We ran GGA-PBE on a (010)-cut slab of FeSb$_2$ (iron diantimonide) (about 13 Å thick, with Sn for the outermost Sb) and found that its net magnetic moment is 0.34 μB/atom.
Experimentally, Sn3N4 (γ, spinel, Fd-3m) has a band gap of 1.55 eV. We ran r²SCAN on beta-tin(IV) nitride (P6$_3$/m) and found that its calculated band gap is 0.54 eV.
We ran LDA on Cu$_2$SrO$_3$ (Cmmm) (remark: doubtful: it includes the strain energy of another functional's geometry) and found that its formation energy is -1.61 eV/atom.
We ran GGA-PBEsol on the (001) surface of LiAlO2 (P41212) (11.0 Å film) and found that its mean distance to the nearest neighbour is 1.769 Å, its distance between the film's outermost nuclei is 9.563 Å and its shortest distance between two atoms is 1.668 Å.
In the lab, GaP (wurtzite, P63mc) shows a band gap of 2.13 eV (nanostructure, 4 K). We ran rSCAN on hexagonal gallium(III) phosphide and found that its calculated band gap is 1.72 eV.
We ran GGA-PBEsol on the (11-20) surface of MgCd2ZnO4 (P3m1) (5.1 Å film) and found that its surface energy is 0.91 J/m2.
When a two-dimensional crystal of 2H-tungsten telluride (2 layers) is calculated with rev-vdW-DF2, the ionization energy is 4.83 eV.
We ran LDA on a two-dimensional crystal of CrSBr (chromium sulfur bromide) (Pmmn) (1 layer) and found that its electron affinity is 5.76 eV.
We ran PW91 on a sheet of HfZrS6 (Pm) (1 layer) (remark: doubtful) and found that its ionization energy is 6.02 eV.
When NiCoSi$_2$(010) (Pmn2$_1$) (5.2 Å film) is calculated with RPBE, the density of states within about 0.2 eV of the Fermi level is 1.000 states/eV per atom.
We ran MACE-MPA-0 (machine-learned potential) on C substituting for N (site 1 of 2) in beta-Si3N4 (P63/m) (1 in 16) and found that its substitution energy is 2.80 eV.
Experiment gives undoped RuS2 (Pa-3) a band gap of 1.22 eV (single crystal, optical absorption). When the $\mathrm{Mn_{Ru}}$ defect in RuS$_2$ (ruthenium disulphide) (Pnnm) (1 in 8) is calculated with r2SCAN+rVV10, the calculated widest gap near the Fermi level is 0.617 eV and the calculated gap between filled and empty levels is 0.617 eV.
When bulk SiO2 (P42/mnm) is measured, the optical gap is 8.75 eV (single crystal, 290 K, optical absorption threshold). We ran HSE06@PBE on the (001) surface plane of moganite (silicon dioxide) (13.7 Å film) and found that its calculated smallest direct gap is 4.033 eV.
We ran GGA-PBEsol on the (100) surface of KLaHf2O6 (Imm2) (5.9 Å film) and found that its ionization energy is 5.16 eV.
When L12-ordered CuAu$_3$(111) (9.2 Å film) is calculated with WC (remark: doubtful: it includes the strain energy of another functional's geometry), the surface energy is 1.08 J/m2.
We ran GGA-PBEsol on Pb substituting for Cu in SrCaCu2Sb2 (P-3m1) (1 in 8) (remark: doubtful: it includes the strain energy of another functional's geometry) and found that its substitution energy is 1.67 eV.
We ran r2SCAN+D3(BJ) on a (110) film of InAs (about 9 Å thick) and found that its calculated band gap is 1.07 eV.
We ran PBE+D3(BJ) on the $\mathrm{Sb_{S}}$ defect (site 2 of 2) in Mo$_2$SSe$_3$ (P3m1) (1 in 6) and found that its calculated gap between filled and empty levels is 0.000 eV.
When Al$_3$Ga$_2$As$_4$Sb(11$\bar{2}$0) (R3m) (4.1 Å film) is calculated with PBE+D3 (remark: doubtful: it includes the strain energy of another functional's geometry), the surface energy is 0.67 J/m2.
We ran GGA-PBE on the $\mathrm{N_{O}}$ defect (site 3 of 6) in Zn$_2$MgO$_3$ (P3m1) (5.56% N) and found that its lattice constant a is 3.295 Å, its lattice constant c is 15.82 Å, its mean distance from the doped site to its 4 nearest neighbours is 2.022 Å and its change in volume per atom is 0.580 %.
We ran GGA-PBEsol on the $\mathrm{V_{Sn}}$[0] defect in SnHfO$_4$ (Cmmm) (24-atom cell) and found that its net spin moment of the cell is 3.994 μB and its largest spin moment on one atom is 0.612 μB.
When NiPd$_2$IrGe$_2$ (P2$_1$/m) is calculated with GGA-PBE, the lowest optical phonon at the zone centre (negative if imaginary) is 64.72 cm⁻¹.
We ran vdW-DF-cx on a sheet of MoSeTe (P-3m1) (2 layers) and found that its ionization energy is 4.23 eV.
We ran LDA on Sn$_3$TiMg$_2$O$_{10}$ (Cm) (remark: doubtful) and found that its hole mass (harmonic mean over directions) is 2.870 m_e.